Computed values

Calculations on wurtzite ZnSe (P63mc) with r2SCAN meta-GGA yield an average volume per atom of 23 A^3/atom. In the lab, ZnSe (P63mc) shows a volume of 22.39 Å³/atom (diffraction).
With PET-OMAD-S (machine-learned potential), we obtain for HgSnCs$_2$Cl$_6$ (R$\bar{3}$) a formation energy of -1.4 eV atom⁻¹.
With HSE06 hybrid DFT, we obtain for TaCeSbO (P4/nmm) an average DOS within approximately ±0.2 eV of the Fermi level of 0.298 states/eV per atom, an electron spin polarization in an energy window around E$_F$ of 65.22 % and a largest on-site spin moment of 0.900 μB.
With DFT (PBEsol), we obtain for Ti$_2$HfO$_6$ (P$\bar{3}$1m) a lowest Γ-point phonon frequency excluding acoustic modes (imaginary reported as negative) of -27.52 cm⁻¹, an ε$_∞$ (isotropic average) of 6.397, a zero-frequency electronic refractive index (directional average) of 2.529 and a refractive index difference n$_e$ − n$_o$ of -0.230.
With rVV10, we obtain for barium oxide (BaO) (P6$_3$mc) (with the lattice vectors of PbO) (remark: without LO-TO splitting) a top zone-centre optical mode of 395 cm⁻¹. Experimentally, unstrained BaO (Fm-3m) has a highest zone-centre phonon of 146 cm⁻¹ (infrared TO mode).
With DFT (PBEsol), we obtain for YInO3 (Pnma) (at 3 GPa) an average volume per atom of 13 A^3/atom. When YInO3 (P63cm) at ambient pressure is measured, the volume is 13.86 Å³/atom (diffraction).
With PBEsol+SOC, we obtain for NiCoFe$_4$B$_4$ (C2/m) a calculated E$_g$ of 0.0 eV.
Calculations on Sc2PtO2 (I4/mmm) with TASK (remark: doubtful) yield an average DOS within approximately ±0.2 eV of the Fermi level of 0.013 states/eV per atom.